At the r2SCAN meta-GGA level, BiSbO4 [P-1, #2] shows a BTE-calculated LTC along the a axis at 300 K using r2SCAN of 2.72 W/m-K, a b-axis lattice thermal conductivity at 300 K from the Boltzmann transport equation with r2SCAN of 2.25 W/m-K, a c-axis phonon thermal conductivity κ_ph at T = 300 K (Boltzmann transport equation, r²SCAN meta-GGA) of 2.93 W/m-K, a thermal-conductivity-weighted median phonon mean free path at 300 K from r2SCAN BTE calculations of 31.3 nm, a directionally averaged lattice thermal conductivity κ_l at 300 K for a monoisotopic composition (Peierls–Boltzmann equation, r2SCAN) of 2.60 W/m-K and a four-phonon contribution to the total scattering rate of heat-carrying phonons at 300 K (BTE, r2SCAN) of 9.2 %.

According to r2SCAN meta-GGA, CdAl4As4Se [R3m] has a BTE-calculated LTC along the a axis at 300 K using r2SCAN of 21.05 W/m-K, a b-axis lattice thermal conductivity at 300 K from the Boltzmann transport equation with r2SCAN of 21.05 W/m-K, a c-axis phonon thermal conductivity κ_ph at T = 300 K (Boltzmann transport equation, r²SCAN meta-GGA) of 5.43 W/m-K, a thermal-conductivity-weighted median phonon mean free path at 300 K from r2SCAN BTE calculations of 80.2 nm, a directionally averaged lattice thermal conductivity κ_l at 300 K for a monoisotopic composition (Peierls–Boltzmann equation, r2SCAN) of 15.98 W/m-K and a four-phonon contribution to the total scattering rate of heat-carrying phonons at 300 K (BTE, r2SCAN) of 16.4 %.

According to r2SCAN meta-GGA, ordoñezite (ZnSb2O6) has a BTE-calculated LTC along the a axis at 300 K using r2SCAN of 18.97 W/m-K, a b-axis lattice thermal conductivity at 300 K from the Boltzmann transport equation with r2SCAN of 18.97 W/m-K, a c-axis phonon thermal conductivity κ_ph at T = 300 K (Boltzmann transport equation, r²SCAN meta-GGA) of 19.82 W/m-K, a thermal-conductivity-weighted median phonon mean free path at 300 K from r2SCAN BTE calculations of 69.7 nm, a directionally averaged lattice thermal conductivity κ_l at 300 K for a monoisotopic composition (Peierls–Boltzmann equation, r2SCAN) of 19.76 W/m-K and a four-phonon contribution to the total scattering rate of heat-carrying phonons at 300 K (BTE, r2SCAN) of 6.0 %.

According to r2SCAN meta-GGA, YCuTe2 [P2/m, #10] has a BTE-calculated LTC along the a axis at 300 K using r2SCAN of 1.34 W/m-K, a b-axis lattice thermal conductivity at 300 K from the Boltzmann transport equation with r2SCAN of 2.38 W/m-K, a c-axis phonon thermal conductivity κ_ph at T = 300 K (Boltzmann transport equation, r²SCAN meta-GGA) of 1.72 W/m-K, a thermal-conductivity-weighted median phonon mean free path at 300 K from r2SCAN BTE calculations of 34.5 nm, a directionally averaged lattice thermal conductivity κ_l at 300 K for a monoisotopic composition (Peierls–Boltzmann equation, r2SCAN) of 1.82 W/m-K and a four-phonon contribution to the total scattering rate of heat-carrying phonons at 300 K (BTE, r2SCAN) of 22.3 %.

According to r2SCAN meta-GGA, Ag2GaAlO4 [P-3m1] has a BTE-calculated LTC along the a axis at 300 K using r2SCAN of 27.91 W/m-K, a b-axis lattice thermal conductivity at 300 K from the Boltzmann transport equation with r2SCAN of 27.91 W/m-K, a c-axis phonon thermal conductivity κ_ph at T = 300 K (Boltzmann transport equation, r²SCAN meta-GGA) of 26.01 W/m-K, a thermal-conductivity-weighted median phonon mean free path at 300 K from r2SCAN BTE calculations of 41.2 nm, a directionally averaged lattice thermal conductivity κ_l at 300 K for a monoisotopic composition (Peierls–Boltzmann equation, r2SCAN) of 27.74 W/m-K and a four-phonon contribution to the total scattering rate of heat-carrying phonons at 300 K (BTE, r2SCAN) of 12.0 %.

According to r2SCAN meta-GGA, ZrTi3In2N2 [P3m1] (remark: without scattering by electrons; metallic, and in good metals electrons carry most of the heat; the lattice part leaves out scattering by electrons, so may be too high) has a BTE-calculated LTC along the a axis at 300 K using r2SCAN of 20.43 W/m-K, a b-axis lattice thermal conductivity at 300 K from the Boltzmann transport equation with r2SCAN of 20.43 W/m-K, a c-axis phonon thermal conductivity κ_ph at T = 300 K (Boltzmann transport equation, r²SCAN meta-GGA) of 6.20 W/m-K, a directionally averaged lattice thermal conductivity κ_l at 300 K for a monoisotopic composition (Peierls–Boltzmann equation, r2SCAN) of 16.46 W/m-K and a largest principal value of the r2SCAN BTE lattice thermal conductivity tensor at 300 K of 20.43 W/m-K.

According to r2SCAN+rVV10, chalcopyrite LiAlTe2 has a BTE-calculated LTC along the a axis at 300 K using r2SCAN of 5.61 W/m-K, a b-axis lattice thermal conductivity at 300 K from the Boltzmann transport equation with r2SCAN of 5.61 W/m-K, a c-axis phonon thermal conductivity κ_ph at T = 300 K (Boltzmann transport equation, r²SCAN meta-GGA) of 7.56 W/m-K, a thermal-conductivity-weighted median phonon mean free path at 300 K from r2SCAN BTE calculations of 78.9 nm, a directionally averaged lattice thermal conductivity κ_l at 300 K for a monoisotopic composition (Peierls–Boltzmann equation, r2SCAN) of 6.52 W/m-K and a four-phonon contribution to the total scattering rate of heat-carrying phonons at 300 K (BTE, r2SCAN) of 15.4 %.

According to r2SCAN+rVV10, Sb2Te3 [R-3m, #166] has a BTE-calculated LTC along the a axis at 300 K using r2SCAN of 2.05 W/m-K, a b-axis lattice thermal conductivity at 300 K from the Boltzmann transport equation with r2SCAN of 2.05 W/m-K, a c-axis phonon thermal conductivity κ_ph at T = 300 K (Boltzmann transport equation, r²SCAN meta-GGA) of 0.71 W/m-K, a thermal-conductivity-weighted median phonon mean free path at 300 K from r2SCAN BTE calculations of 15.0 nm, a directionally averaged lattice thermal conductivity κ_l at 300 K for a monoisotopic composition (Peierls–Boltzmann equation, r2SCAN) of 1.61 W/m-K and a four-phonon contribution to the total scattering rate of heat-carrying phonons at 300 K (BTE, r2SCAN) of 9.0 %. In experiments on it, the thermal conductivity is 0.96 W/(m K) (single crystal, in the basal plane, 298 K, lattice part, p-type) and the thermal conductivity is 1 W/(m K) (along c, bulk, approximate).

At the r2SCAN meta-GGA level, Ga2Al4O9 [P-3c1, #165] shows a BTE-calculated LTC along the a axis at 300 K using r2SCAN of 14.56 W/m-K, a b-axis lattice thermal conductivity at 300 K from the Boltzmann transport equation with r2SCAN of 14.56 W/m-K, a c-axis phonon thermal conductivity κ_ph at T = 300 K (Boltzmann transport equation, r²SCAN meta-GGA) of 17.66 W/m-K, a thermal-conductivity-weighted median phonon mean free path at 300 K from r2SCAN BTE calculations of 82.2 nm, a directionally averaged lattice thermal conductivity κ_l at 300 K for a monoisotopic composition (Peierls–Boltzmann equation, r2SCAN) of 15.79 W/m-K and a four-phonon contribution to the total scattering rate of heat-carrying phonons at 300 K (BTE, r2SCAN) of 3.1 %.

At the r2SCAN meta-GGA level, CaFeO4 [I41/a] (remark: without scattering by spins) shows a BTE-calculated LTC along the a axis at 300 K using r2SCAN of 3.56 W/m-K, a b-axis lattice thermal conductivity at 300 K from the Boltzmann transport equation with r2SCAN of 3.56 W/m-K, a c-axis phonon thermal conductivity κ_ph at T = 300 K (Boltzmann transport equation, r²SCAN meta-GGA) of 2.22 W/m-K, a directionally averaged lattice thermal conductivity κ_l at 300 K for a monoisotopic composition (Peierls–Boltzmann equation, r2SCAN) of 3.13 W/m-K and a largest principal value of the r2SCAN BTE lattice thermal conductivity tensor at 300 K of 3.56 W/m-K.

At the r2SCAN+rVV10 level, CdGe2O5 [P-1, #2] shows a BTE-calculated LTC along the a axis at 300 K using r2SCAN of 4.21 W/m-K, a b-axis lattice thermal conductivity at 300 K from the Boltzmann transport equation with r2SCAN of 4.02 W/m-K, a c-axis phonon thermal conductivity κ_ph at T = 300 K (Boltzmann transport equation, r²SCAN meta-GGA) of 4.40 W/m-K, a thermal-conductivity-weighted median phonon mean free path at 300 K from r2SCAN BTE calculations of 19.6 nm, a directionally averaged lattice thermal conductivity κ_l at 300 K for a monoisotopic composition (Peierls–Boltzmann equation, r2SCAN) of 4.41 W/m-K and a four-phonon contribution to the total scattering rate of heat-carrying phonons at 300 K (BTE, r2SCAN) of 11.0 %.

According to r2SCAN meta-GGA, AgZnGaTe3 [Cm, #8] has a BTE-calculated LTC along the a axis at 300 K using r2SCAN of 2.84 W/m-K, a b-axis lattice thermal conductivity at 300 K from the Boltzmann transport equation with r2SCAN of 3.56 W/m-K, a c-axis phonon thermal conductivity κ_ph at T = 300 K (Boltzmann transport equation, r²SCAN meta-GGA) of 2.73 W/m-K, a thermal-conductivity-weighted median phonon mean free path at 300 K from r2SCAN BTE calculations of 101.8 nm, a directionally averaged lattice thermal conductivity κ_l at 300 K for a monoisotopic composition (Peierls–Boltzmann equation, r2SCAN) of 3.11 W/m-K and a four-phonon contribution to the total scattering rate of heat-carrying phonons at 300 K (BTE, r2SCAN) of 22.1 %.

At the r2SCAN meta-GGA level, BaLa2PtO5 [P4/mbm, #127] shows a BTE-calculated LTC along the a axis at 300 K using r2SCAN of 2.46 W/m-K, a b-axis lattice thermal conductivity at 300 K from the Boltzmann transport equation with r2SCAN of 2.46 W/m-K, a c-axis phonon thermal conductivity κ_ph at T = 300 K (Boltzmann transport equation, r²SCAN meta-GGA) of 2.76 W/m-K, a thermal-conductivity-weighted median phonon mean free path at 300 K from r2SCAN BTE calculations of 7.1 nm, a directionally averaged lattice thermal conductivity κ_l at 300 K for a monoisotopic composition (Peierls–Boltzmann equation, r2SCAN) of 2.57 W/m-K and a four-phonon contribution to the total scattering rate of heat-carrying phonons at 300 K (BTE, r2SCAN) of 12.2 %.

According to r2SCAN+rVV10, ordered Hg0.5Zn0.5S [P-4m2, #115] has a BTE-calculated LTC along the a axis at 300 K using r2SCAN of 2.72 W/m-K, a b-axis lattice thermal conductivity at 300 K from the Boltzmann transport equation with r2SCAN of 2.72 W/m-K, a c-axis phonon thermal conductivity κ_ph at T = 300 K (Boltzmann transport equation, r²SCAN meta-GGA) of 1.04 W/m-K, a thermal-conductivity-weighted median phonon mean free path at 300 K from r2SCAN BTE calculations of 9.7 nm, a directionally averaged lattice thermal conductivity κ_l at 300 K for a monoisotopic composition (Peierls–Boltzmann equation, r2SCAN) of 2.20 W/m-K and a four-phonon contribution to the total scattering rate of heat-carrying phonons at 300 K (BTE, r2SCAN) of 34.0 %.

At the r2SCAN meta-GGA level, BeSnAsP [Cc, #9] shows a BTE-calculated LTC along the a axis at 300 K using r2SCAN of 27.52 W/m-K, a b-axis lattice thermal conductivity at 300 K from the Boltzmann transport equation with r2SCAN of 28.23 W/m-K, a c-axis phonon thermal conductivity κ_ph at T = 300 K (Boltzmann transport equation, r²SCAN meta-GGA) of 26.99 W/m-K, a thermal-conductivity-weighted median phonon mean free path at 300 K from r2SCAN BTE calculations of 453.4 nm, a directionally averaged lattice thermal conductivity κ_l at 300 K for a monoisotopic composition (Peierls–Boltzmann equation, r2SCAN) of 29.93 W/m-K and a four-phonon contribution to the total scattering rate of heat-carrying phonons at 300 K (BTE, r2SCAN) of 5.7 %.

At the r2SCAN meta-GGA level, Cu2Al2TeS3 [C2, #5] shows a BTE-calculated LTC along the a axis at 300 K using r2SCAN of 6.31 W/m-K, a b-axis lattice thermal conductivity at 300 K from the Boltzmann transport equation with r2SCAN of 5.01 W/m-K, a c-axis phonon thermal conductivity κ_ph at T = 300 K (Boltzmann transport equation, r²SCAN meta-GGA) of 5.94 W/m-K, a thermal-conductivity-weighted median phonon mean free path at 300 K from r2SCAN BTE calculations of 169.3 nm, a directionally averaged lattice thermal conductivity κ_l at 300 K for a monoisotopic composition (Peierls–Boltzmann equation, r2SCAN) of 5.79 W/m-K and a four-phonon contribution to the total scattering rate of heat-carrying phonons at 300 K (BTE, r2SCAN) of 12.5 %.

At the r2SCAN meta-GGA level, Ag2ZnSiTeS3 [Cm, #8] shows a BTE-calculated LTC along the a axis at 300 K using r2SCAN of 0.91 W/m-K, a b-axis lattice thermal conductivity at 300 K from the Boltzmann transport equation with r2SCAN of 1.10 W/m-K, a c-axis phonon thermal conductivity κ_ph at T = 300 K (Boltzmann transport equation, r²SCAN meta-GGA) of 0.78 W/m-K, a thermal-conductivity-weighted median phonon mean free path at 300 K from r2SCAN BTE calculations of 11.8 nm, a directionally averaged lattice thermal conductivity κ_l at 300 K for a monoisotopic composition (Peierls–Boltzmann equation, r2SCAN) of 0.92 W/m-K and a four-phonon contribution to the total scattering rate of heat-carrying phonons at 300 K (BTE, r2SCAN) of 23.7 %.

According to r2SCAN meta-GGA, TlPd2Se3 [P-3m1] has a BTE-calculated LTC along the a axis at 300 K using r2SCAN of 1.98 W/m-K, a b-axis lattice thermal conductivity at 300 K from the Boltzmann transport equation with r2SCAN of 1.98 W/m-K, a c-axis phonon thermal conductivity κ_ph at T = 300 K (Boltzmann transport equation, r²SCAN meta-GGA) of 0.36 W/m-K, a thermal-conductivity-weighted median phonon mean free path at 300 K from r2SCAN BTE calculations of 18.5 nm, a directionally averaged lattice thermal conductivity κ_l at 300 K for a monoisotopic composition (Peierls–Boltzmann equation, r2SCAN) of 1.49 W/m-K and a four-phonon contribution to the total scattering rate of heat-carrying phonons at 300 K (BTE, r2SCAN) of 14.8 %.

At the r2SCAN+rVV10 level, hexagonal ZnIn2S4 [P-3m1, #164] shows a BTE-calculated LTC along the a axis at 300 K using r2SCAN of 5.64 W/m-K, a b-axis lattice thermal conductivity at 300 K from the Boltzmann transport equation with r2SCAN of 5.64 W/m-K, a c-axis phonon thermal conductivity κ_ph at T = 300 K (Boltzmann transport equation, r²SCAN meta-GGA) of 0.81 W/m-K, a thermal-conductivity-weighted median phonon mean free path at 300 K from r2SCAN BTE calculations of 30.8 nm, a directionally averaged lattice thermal conductivity κ_l at 300 K for a monoisotopic composition (Peierls–Boltzmann equation, r2SCAN) of 4.08 W/m-K and a four-phonon contribution to the total scattering rate of heat-carrying phonons at 300 K (BTE, r2SCAN) of 12.1 %.

At the r2SCAN meta-GGA level, wolframite InTaO4 [P2/c, #13] shows a BTE-calculated LTC along the a axis at 300 K using r2SCAN of 12.72 W/m-K, a b-axis lattice thermal conductivity at 300 K from the Boltzmann transport equation with r2SCAN of 9.54 W/m-K, a c-axis phonon thermal conductivity κ_ph at T = 300 K (Boltzmann transport equation, r²SCAN meta-GGA) of 16.02 W/m-K, a thermal-conductivity-weighted median phonon mean free path at 300 K from r2SCAN BTE calculations of 49.0 nm, a directionally averaged lattice thermal conductivity κ_l at 300 K for a monoisotopic composition (Peierls–Boltzmann equation, r2SCAN) of 12.77 W/m-K and a four-phonon contribution to the total scattering rate of heat-carrying phonons at 300 K (BTE, r2SCAN) of 3.6 %.

At the r2SCAN+rVV10 level, ordered KTe0.5Se1.5 [P2_1/c, #14] shows a BTE-calculated LTC along the a axis at 300 K using r2SCAN of 0.37 W/m-K, a b-axis lattice thermal conductivity at 300 K from the Boltzmann transport equation with r2SCAN of 0.83 W/m-K, a c-axis phonon thermal conductivity κ_ph at T = 300 K (Boltzmann transport equation, r²SCAN meta-GGA) of 0.56 W/m-K, a thermal-conductivity-weighted median phonon mean free path at 300 K from r2SCAN BTE calculations of 4.4 nm, a directionally averaged lattice thermal conductivity κ_l at 300 K for a monoisotopic composition (Peierls–Boltzmann equation, r2SCAN) of 0.59 W/m-K and a four-phonon contribution to the total scattering rate of heat-carrying phonons at 300 K (BTE, r2SCAN) of 16.6 %.

At the r2SCAN meta-GGA level, Tl2Cu2HfS4 [C2/m, #12] shows a BTE-calculated LTC along the a axis at 300 K using r2SCAN of 0.82 W/m-K, a b-axis lattice thermal conductivity at 300 K from the Boltzmann transport equation with r2SCAN of 1.26 W/m-K, a c-axis phonon thermal conductivity κ_ph at T = 300 K (Boltzmann transport equation, r²SCAN meta-GGA) of 0.43 W/m-K, a thermal-conductivity-weighted median phonon mean free path at 300 K from r2SCAN BTE calculations of 4.1 nm, a directionally averaged lattice thermal conductivity κ_l at 300 K for a monoisotopic composition (Peierls–Boltzmann equation, r2SCAN) of 0.84 W/m-K and a four-phonon contribution to the total scattering rate of heat-carrying phonons at 300 K (BTE, r2SCAN) of 24.2 %.

At the r2SCAN+rVV10 level, TeSe2 [C2, #5] shows a BTE-calculated LTC along the a axis at 300 K using r2SCAN of 1.11 W/m-K, a b-axis lattice thermal conductivity at 300 K from the Boltzmann transport equation with r2SCAN of 1.57 W/m-K, a c-axis phonon thermal conductivity κ_ph at T = 300 K (Boltzmann transport equation, r²SCAN meta-GGA) of 3.66 W/m-K, a thermal-conductivity-weighted median phonon mean free path at 300 K from r2SCAN BTE calculations of 16.9 nm, a directionally averaged lattice thermal conductivity κ_l at 300 K for a monoisotopic composition (Peierls–Boltzmann equation, r2SCAN) of 2.14 W/m-K and a four-phonon contribution to the total scattering rate of heat-carrying phonons at 300 K (BTE, r2SCAN) of 7.9 %.

At the r2SCAN+rVV10 level, orthorhombic SnSe [Pnma, #62] shows a BTE-calculated LTC along the a axis at 300 K using r2SCAN of 0.93 W/m-K, a c-axis phonon thermal conductivity κ_ph at T = 300 K (Boltzmann transport equation, r²SCAN meta-GGA) of 1.43 W/m-K, a thermal-conductivity-weighted median phonon mean free path at 300 K from r2SCAN BTE calculations of 13.1 nm, a four-phonon contribution to the total scattering rate of heat-carrying phonons at 300 K (BTE, r2SCAN) of 16.0 % and a highest directional κ_L at 300 K (r2SCAN+vdW) of 2.9 W/m-K. In the lab, it shows a thermal conductivity of 0.02 W/(cm K) (orthorhombic distorted rock salt, 300 K) and a thermal conductivity of 1.7 W/(m K) (along c, 300 K, PPMS thermal transport option and laser flash).